{"compound": "IrPrGe", "space_group": "Pnma, #62", "method": "GAM", "largest spin moment on one atom [μB]": 2.187}
{"compound": "NbVO4(001) slab", "space_group": "I41/a, #88", "system": "10.1 Å thick film", "method": "hybrid DFT (HSE06)", "largest spin moment on one atom [μB]": 1.653}
{"compound": "MgC2", "space_group": "P42/mnm", "system": "Ir substituting for Mg, 1 in 16", "method": "DFT (PBEsol)", "remark": "doubtful: the result may have an error that comes from the set-up or the analysis", "largest spin moment on one atom [μB]": 0.537}
{"compound": "NiCdCs2F6", "space_group": "Fm-3m, #225", "method": "PBEsol+U", "remark": "not the ground state", "largest spin moment on one atom [μB]": 1.787}
{"compound": "CsVSSe2", "space_group": "P-1", "system": "(010) surface, 6.6 Å film", "method": "DFT (PBEsol)", "largest spin moment on one atom [μB]": 0.000}
{"compound": "Pb2HfRuO6", "space_group": "I4/m", "system": "(100) surface, 5.6 Å film", "method": "DFT (r2SCAN)", "remark": "doubtful: the run may have ended in a false, metastable or unconverged electronic or spin state", "largest spin moment on one atom [μB]": 0.010}
{"compound": "clinopyroxene FeNaGe2O6(001) slab", "system": "5.3 Å thick film", "method": "DFT (r2SCAN)", "remark": "not the ground state", "largest spin moment on one atom [μB]": 3.867}
{"compound": "Sc2S3", "space_group": "C2/c, #15", "system": "P substitutional on S (PS) (site 1 of 2), on 1 of 30 sublattice sites", "method": "DFT (PBEsol)", "remark": "doubtful: two programs disagree under PBEsol", "largest spin moment on one atom [μB]": 0.446}
{"compound": "Zn2CoTi3(101) slab", "space_group": "P4/mmm, #123", "system": "11.5 Å thick film", "method": "DFT (PBEsol)", "remark": "doubtful: two programs disagree under PBEsol", "largest spin moment on one atom [μB]": 1.045}
{"compound": "VMgO3", "space_group": "Cmcm, #63", "method": "vdW-DF-cx", "largest spin moment on one atom [μB]": 0.980}
{"compound": "MnOF2(010) slab", "space_group": "P21/c, #14", "system": "9.8 Å thick film", "method": "hybrid DFT (HSE06)", "largest spin moment on one atom [μB]": 4.113}
{"compound": "AmOBr", "space_group": "P4/nmm, #129", "method": "DFT (r2SCAN)", "largest spin moment on one atom [μB]": 5.426}
{"compound": "Nb2CuO6", "space_group": "P-1, #2", "method": "PBEsol+SOC", "remark": "not the ground state", "largest spin moment on one atom [μB]": 0.591, "largest orbital moment on one atom, in size [μB]": 0.045}
{"compound": "LiRaFeF6", "space_group": "P312", "method": "DFT (r2SCAN)", "largest spin moment on one atom [μB]": 4.168}
{"compound": "Ba2TbSbO6", "space_group": "Fm-3m", "method": "TASK", "largest spin moment on one atom [μB]": 5.827}
{"compound": "WCoMg2O6", "space_group": "R3, #146", "method": "MS-PBEl", "largest spin moment on one atom [μB]": 2.641}
{"compound": "HMnCl3", "space_group": "P-1, #2", "system": "2D sheet, N = 2 layers", "method": "DFT (r2SCAN)", "remark": "not the ground state", "largest spin moment on one atom [μB]": 4.545}
{"compound": "CrKS2O8", "space_group": "P-3, #147", "system": "N substitutional on O (NO) (4-fold site), on 1 of 24 sublattice sites", "method": "r2SCAN+rVV10", "largest spin moment on one atom [μB]": 2.548}
{"compound": "Np4SO3", "space_group": "Pm-3m, #221", "method": "DFT (r2SCAN)", "largest spin moment on one atom [μB]": 3.607}
{"compound": "Rb2CrCl4", "space_group": "I4/mmm", "system": "(100) surface, 9.9 Å film", "method": "hybrid DFT (HSE06)", "largest spin moment on one atom [μB]": 3.613}
{"compound": "H2VO3", "space_group": "C2/c", "method": "DFT (r2SCAN)", "largest spin moment on one atom [μB]": 0.802}
{"compound": "MnCsF4", "space_group": "P4/n, #85", "method": "HLE16", "largest spin moment on one atom [μB]": 4.035, "observed": "ordered moment = 4 μB (for Mn, 2.2 K, neutron powder diffraction)"}
{"compound": "Ta2CuO6", "space_group": "Immm, #71", "method": "WC", "remark": "doubtful: the moment doesn't fit the electron count, so bands are partly filled on this k-mesh", "largest spin moment on one atom [μB]": 0.549}
{"compound": "VHfF6", "space_group": "Fm-3m, #225", "method": "optB88-vdW", "largest spin moment on one atom [μB]": 2.666}